First-principles data

Crystal, Symmetry, Case, Theory, Remark, Result, measured
La2RhAu3Zn4, P-4m2, -, HSE03, -, density of states within about 0.4 eV of the Fermi level 0.512 states/eV per atom, -
Ag6InGa8, R-3, "neutral silver vacancy, 30-atom supercell", BEEF-vdW, -, density of states within about 0.4 eV of the Fermi level 0.306 states/eV per atom, -
La2Pd4Zn3In, P-4m2, "neutral palladium vacancy (site 2 of 3), 30-atom supercell", r2SCAN+SOC, -, density of states within about 0.4 eV of the Fermi level 0.571 states/eV per atom, -
Heusler TiCo2Al, Fm-3m, -, OFR2, -, density of states within about 0.4 eV of the Fermi level 0.401 states/eV per atom; spin polarisation near the Fermi level 84.88 %; largest spin moment on one atom 0.664 μB, ordered moment 0.35 μB (for Co)
yuanjiangite (AuSn), -, "palladium-for-tin substitution, dopant: Pd, 25%", DFT-HSE06, -, density of states within about 0.4 eV of the Fermi level 0.377 states/eV per atom, -
Zr3W3C5, Cm, -, DFT-r2SCAN, -, density of states within about 0.4 eV of the Fermi level 0.360 states/eV per atom, -
Ca2GaAl2, C2/m, "neutral aluminum vacancy (4-fold site), 30-atom supercell", DFT-HSE06, -, density of states within about 0.4 eV of the Fermi level 0.388 states/eV per atom, -
V2ReMoS8, Pmm2, -, vdW-DF-cx, -, density of states within about 0.4 eV of the Fermi level 0.305 states/eV per atom, -
SrRh6GeAs3, P-6m2, "neutral antisite arsenic on the rhodium sublattice (12-fold site), 33-atom supercell", DFT-r2SCAN, -, density of states within about 0.4 eV of the Fermi level 0.452 states/eV per atom, -
CeIrAlH2, P63/mmc, "neutral carbon at an interstitial site, 30-atom supercell", DFT-PBEsol, -, density of states within about 0.4 eV of the Fermi level 1.430 states/eV per atom; spin polarisation near the Fermi level 21.33 %; largest spin moment on one atom 0.276 μB, -
ScCu2O4, C2/c, "lutetium-for-scandium substitution, 1 out of 4", DFT-r2SCAN, "doubtful: the cells may differ in a second way, such as a distortion that only some of them made, so their differences needn't come from the stated change", density of states within about 0.4 eV of the Fermi level 0.195 states/eV per atom; spin polarisation near the Fermi level 47.50 %; largest spin moment on one atom 0.574 μB, -
CaTi2O4, Cmcm, "chromium-for-titanium substitution, 1 out of 12", DFT-HSE06, doubtful: the cell isn't fully relaxed, density of states within about 0.4 eV of the Fermi level 0.000 states/eV per atom; net spin moment of the cell 4 μB; largest spin moment on one atom 2.564 μB, -
TiAl, Pmma, "Mo substituting for Ti (next to 6 Al and 6 Ti), 1 in 16", vdW-DF3-opt2, -, density of states within about 0.4 eV of the Fermi level 0.951 states/eV per atom, -
Pt3TeS2Se3, P3m1, "neutral selenium vacancy (site 3 of 3), 36-atom supercell", HSE06+D3(BJ), -, density of states within about 0.4 eV of the Fermi level 0.185 states/eV per atom, -
Ti3Rh2Au, P4/mmm, -, rev-vdW-DF2, -, density of states within about 0.4 eV of the Fermi level 1.142 states/eV per atom; spin polarisation near the Fermi level 2.02 %; largest spin moment on one atom 0.408 μB, -
TiFeH, Pmma, -, DFT-r2SCAN, "doubtful: the cells may be in different spin or electronic states, so their differences needn't come from the stated change", density of states within about 0.4 eV of the Fermi level 0.541 states/eV per atom; shear modulus (Hill average) 92.46 GPa; Young's modulus (Hill average) 240.1 GPa, -
Ba2Ag4SnGe3, P-4m2, "neutral barium vacancy, 30-atom supercell", DFT-HSE06, -, density of states within about 0.4 eV of the Fermi level 0.442 states/eV per atom, -
La2Rh3CuGa4, P-4m2, -, DFT-r2SCAN, -, density of states within about 0.4 eV of the Fermi level 0.682 states/eV per atom, -
V5S8, C2/m, -, vdW-DF2, -, density of states within about 0.4 eV of the Fermi level 0.762 states/eV per atom; spin polarisation near the Fermi level 14.90 %; largest spin moment on one atom 1.602 μB, "ordered moment 1.5 μB (for V, neutron diffraction)"
Ta5Ni4P4, P-1, "cobalt-for-nickel substitution, 1 out of 8", HSEsol, -, density of states within about 0.4 eV of the Fermi level 0.276 states/eV per atom, -
h-Fe3O4, Cmcm, "molybdenum-for-iron substitution (site 1 of 2), 1 out of 18", MGGAC, "not the ground state; doubtful: the average over energy may be far from the value at the Fermi level itself, and can even change the other way", density of states within about 0.4 eV of the Fermi level 0.323 states/eV per atom, -
CuSn2SeS3, R-3m, -, HSE12s, -, density of states within about 0.4 eV of the Fermi level 0.316 states/eV per atom, -
Hf5ZrMnZn5, Imm2, -, DFT-HSE06, -, density of states within about 0.4 eV of the Fermi level 0.344 states/eV per atom, -
Sn2TiTe2Se4, C2/m, -, r2SCAN+rVV10, -, density of states within about 0.4 eV of the Fermi level 0.525 states/eV per atom, -
hexagonal Y3Ge5, P-62c, "lutetium-for-yttrium substitution, 1 out of 12", optB88-vdW, -, density of states within about 0.4 eV of the Fermi level 0.315 states/eV per atom, -
TiSnPt2Se8, C2/m, "neutral antisite platinum on the selenium sublattice (site 3 of 4), 24-atom supercell", rVV10, doubtful: it relaxed to a cell whose proportions differ from the given one's by over 8%, density of states within about 0.4 eV of the Fermi level 0.406 states/eV per atom, -
PtAuBi2, R-3m, "neutral bismuth vacancy, 28-atom supercell", DFT-PBEsol, -, density of states within about 0.4 eV of the Fermi level 0.495 states/eV per atom, -
CaPt3B, P-6m2, "neutral oxygen at an interstitial site, 30-atom supercell", mTASK, -, density of states within about 0.4 eV of the Fermi level 0.242 states/eV per atom, -
Hf2CrSi2, P4/mbm, "tungsten-for-chromium substitution, 1 out of 6", DFT (LDA), -, density of states within about 0.4 eV of the Fermi level 0.537 states/eV per atom, -
AgInSe2, R-3m, -, v2-sregTM, -, density of states within about 0.4 eV of the Fermi level 0.316 states/eV per atom, -
V2GaC MAX phase, -, "copper-for-gallium substitution, 1 out of 8", DFT-HSE06, -, density of states within about 0.4 eV of the Fermi level 0.418 states/eV per atom, -
Sr2Pt3Sn, R-3m, "potassium-for-strontium substitution, 1 out of 8", DFT-r2SCAN, -, density of states within about 0.4 eV of the Fermi level 0.406 states/eV per atom, -